| compound | symmetry | functional | formation energy [eV/atom] | lab value |
|---|---|---|---|---|
| CaO3 | Aea2 | r2SCAN | -1.54 | - |
| Sc5NbRu6 | Immm | r2SCAN | -0.60 | - |
| scheelite-type LaAsO4 | - | r²SCANh | -2.63 | LaAsO4 (P21/c): formation enthalpy -1556.9 kJ/mol (298 K) |
| beta-NaFeO2-type LiInS2 | - | r²SCAN+rVV10 | -1.12 | - |
| KTbZnTe3 | Cmcm | r²SCANh | -1.34 | - |
| FeSiB | Cmcm | r2SCAN | 0.06 | - |
| Ti3NbO8 | P2/m | r2SCAN | -3.18 | - |
| HfBi | Cmcm | r2SCAN | -0.25 | - |
| ZnMoTeO6 | P2_12_12 | r²SCAN+D4 | -1.71 | - |
| LiNi5 | C2/m | r2SCAN | 0.04 | - |
| KAu3Ge2 | Cmcm | r2SCAN | -0.17 | - |
| Rb2MgTe2 | Ibam | r2SCAN | -1.26 | - |
| Zr2InC MAX phase | - | r2SCAN | -0.83 | - |
| MnCoGa | P4/mmm | r2SCAN | -0.22 | - |
| Fe2P-type Mn2P | P-62m | r2SCAN | -0.54 | - |
| Ta6W5Os | Immm | r²SCAN+rVV10 | -0.21 | - |
| ZrTa2N | P4/nmm | r2SCAN | -0.95 | - |
| Gd3Al5O12 garnet | - | r2SCAN | -3.52 | - |
| Rb3AuSn4 | Pmmn | r²SCAN+rVV10 | -0.39 | - |
| La2CoGaO6 | C2/m | r²SCAN+rVV10 | -2.84 | - |
| AgCN | R3m | HSE06+D3 | 0.56 | formation enthalpy 145 kJ/mol, or 0.5009 eV/atom (298 K) |
| In2SiO5 | Pnnm | HSE06 | -2.08 | - |
| InGeTe3 | P-31m | r²SCAN+rVV10 | -0.27 | - |
| WGe2 | I4/mmm | r2SCAN | 0.13 | - |
| Ni3Sn-type Ni3In | - | r2SCAN | -0.06 | formation enthalpy -46.93 kJ/mol (298.15 K, experimental value quoted from Schmid) |
| Ac2Ga2Te | R-3m | rev-vdW-DF2 | -1.05 | - |
| CdZnSeS | R3m | HSE06 | -0.79 | - |
| Y3Co2Ge7 | Cmmm | r2SCAN | -0.57 | - |
| MgCd2ZnSe4 | I-4 | r2SCAN | -0.96 | - |
| ZnMoN2 | P6_3/mmc | r2SCAN | -0.42 | - |
| NaMg4P3 | R-3m | r²SCAN+rVV10 | -0.76 | - |
| Pb4InTe5 | I4/mmm | r²SCAN+rVV10 | -0.45 | - |